First-principles data

rocksalt strontium monoxide (space group Fm-3m) by revPBE+D3(BJ) → mean atomic volume 17 Å3/atom; vs experimental value: volume 17.01 Å³/atom (diffraction)